Computed values

TiVN in I4̄m2, No. 119 was studied in r2SCAN, where its volume per atom equals 12 Å^3/atom.
Pt₃Pb₃Bi₄ in P4/m, No. 83 was studied in r2SCAN, where its volume per atom equals 26 Å^3/atom.
Within r2SCAN, BaCr₄S₇ in P2₁/c, No. 14 is found to have a volume per atom of 19 Å^3/atom.
Within HSE06, NH₄ZnF₃ in P4̄m2, No. 115 is found to have a volume per atom of 8 Å^3/atom.
N₂H₈ThW₆S₂₀Br₈Cl₆ in P1̄, No. 2 was studied in HSE06+D3, where its volume per atom equals 21 Å^3/atom.
Be₂Sc₂Al₄O₁₁ in C2/c, No. 15 was studied in r2SCAN, where its volume per atom equals 9 Å^3/atom.
Gd₂O₃ (gadolinium oxide) in Cmce, No. 64 was studied in r2SCAN, where its volume per atom equals 14 Å^3/atom. Experiment gives Gd2O3 (Ia-3) a volume of 15.80 Å³/atom (293 K, diffraction).
Ag₂HgGeSe₂S₂ in P2₁, No. 4 (spin polarization neglected) was studied in r2SCAN, where its volume per atom equals 25 Å^3/atom.
Within HSE06, CdZnO2 in P41212 is found to have a volume per atom of 15 Å^3/atom.
Within PBEsol, BaSrCa₅Bi₂SiO₆ in Cmcm, No. 63 is found to have a volume per atom of 21 Å^3/atom.
TbPt₃H in R3m, No. 160 was studied in r2SCAN, where its volume per atom equals 15 Å^3/atom.
Within r2SCAN, NiAs-type nickel bismuthide in P6₃/mmc, No. 194 is found to have a volume per atom of 19 Å^3/atom.
Within r2SCAN, SrB₂S₄ in R3̄, No. 148 is found to have a volume per atom of 23 Å^3/atom. Measurements on it find a volume of 21.93 Å³/atom (diffraction).
Within r2SCAN, Ti₂TaC₂Bi in P6₃/mmc, No. 194 is found to have a volume per atom of 14 Å^3/atom.
KSc3S5 in Pnma was studied in r2SCAN+rVV10, where its volume per atom equals 23 Å^3/atom.
Mn₂InN in P6₃/mmc, No. 194 was studied in r2SCAN, where its volume per atom equals 14 Å^3/atom.
Within r2SCAN, Cs₅Rb₁₀Cu₁₅SbO₄(AsO₄)₉ in Cm, No. 8 is found to have a volume per atom of 18 Å^3/atom.
Within r2SCAN, BaLuGaTaN₃ in Cmcm, No. 63 is found to have a volume per atom of 17 Å^3/atom.
BaMgCdTe₃ in Cmcm, No. 63 was studied in r2SCAN, where its volume per atom equals 33 Å^3/atom.
Within r2SCAN, BiCu₁₅CdZn₈Ge₇S₃₂ in P4̄, No. 81 is found to have a volume per atom of 19 Å^3/atom.
Within r2SCAN, SrPdO₃ in C2/c, No. 15 is found to have a volume per atom of 13 Å^3/atom.
Pd₁₆S₇ in I4̄3m, No. 217 was studied in r2SCAN, where its volume per atom equals 16 Å^3/atom. As measured, it has a volume of 15.48 Å³/atom (diffraction).
Within r2SCAN, MoAg₅₅Al₈ in P4/mmm, No. 123 is found to have a volume per atom of 17 Å^3/atom.
Within SCAN, Ba₂LuAgO₃Te in P4/nmm, No. 129 is found to have a volume per atom of 21 Å^3/atom.
Ca2HfO4 in Pbca was studied in r2SCAN, where its volume per atom equals 14 Å^3/atom.
AlGeS in R3̄m, No. 166 was studied in HSE06, where its volume per atom equals 24 Å^3/atom.
Sc₇TiAs₈ in Fm3̄m, No. 225 was studied in r2SCAN, where its volume per atom equals 20 Å^3/atom.
Within r2SCAN, monoclinic lanthanum tantalate is found to have a volume per atom of 14 Å^3/atom. In the lab, LaTaO4 (P21/c) shows a volume of 13.58 Å³/atom (diffraction).
Within r2SCAN, La3Lu2Al3O12 in Ia-3d is found to have a volume per atom of 13 Å^3/atom.
GeS (germanium monosulfide) in Pmc2₁, No. 26 was studied in r2SCAN, where its volume per atom equals 23 Å^3/atom. Experiment gives GeS (Pnma) a volume of 20.48 Å³/atom (diffraction).
YbMg₂N₂ in P3̄m1, No. 164 was studied in r2SCAN, where its volume per atom equals 13 Å^3/atom.
La3CO2 in P-3m1 was studied in r2SCAN, where its volume per atom equals 19 Å^3/atom.